| Formula | Symmetry | Case | Theory | Remark | Volume [Å³ per atom] | lab value |
|---|---|---|---|---|---|---|
| ordered Sn2.5Si0.5Pb2 | R3m, rhombohedral | - | AM05 | - | 37 | - |
| Fe2Co3Pt3 intermetallic | P-4m2, tetragonal | - | GGA-PBE | - | 13 | - |
| platinum silicide (PtSi) | Pm-3m, cubic | - | GGA-PBE | - | 15 | PtSi (Pnma): volume = 14.95 Å³/atom (diffraction) |
| wurtzite AlAs | P6_3mc, hexagonal | - | SevenNet-l3i5+D3(BJ) (machine-learned potential) | - | 23 | AlAs (F-43m): volume = 22.67 Å³/atom (diffraction) |
| BiSbTe3 | P2/m | +2% uniaxial strain along [010] | PBE+D3 | - | 35 | - |
| ZrRuN2 | P4/mmm | - | GGA-PBEsol | - | 11 | - |
| MnFe2Co intermetallic | R-3m, rhombohedral | uniaxial [11-20] strain of -2% | GGA-PBE | doubtful | 11 | - |
| lead titanium tin oxide (Pb2TiSnO6) | P4/mmm, tetragonal | at 15 GPa | MACE-MPA-0 (machine-learned potential) | - | 12 | - |
| Sn | Imma, orthorhombic | - | GGA-PBE | - | 28 | Sn (I41/amd): volume = 27.05 Å³/atom (diffraction) |
| Ge7C | Cm, monoclinic | - | GGA-PBEsol | - | 20 | - |
| NaGa2 intermetallic | I4/mmm, tetragonal | - | PW91 | - | 21 | - |
| MoIr intermetallic | P-3m1, trigonal | - | GGA-PBEsol | - | 15 | MoIr (Pmma): volume = 14.64 Å³/atom (diffraction) |
| ZrNb3 intermetallic | Cmmm, orthorhombic | (001) plane strained biaxially by +2.4% | ADP (force field) | doubtful: it relaxed to a cell whose proportions differ from the given one's by over 8% | 19 | - |
| ZrHfCN | Cm, monoclinic | (010) plane strained biaxially by +2% | r²SCAN | - | 13 | - |
| wurtzite AlN | P63mc | -0.8% biaxial strain in the (10-10) plane | GGA-PBE | - | 11 | unstrained AlN (P63mc): volume = 10.43 Å³/atom (diffraction) |
| ordered Sn0.5Ge0.5Sb2Te4 | Cm, monoclinic | uniaxial [001] strain of +1% | PET-MAD-S 1.6 (machine-learned potential) | - | 35 | - |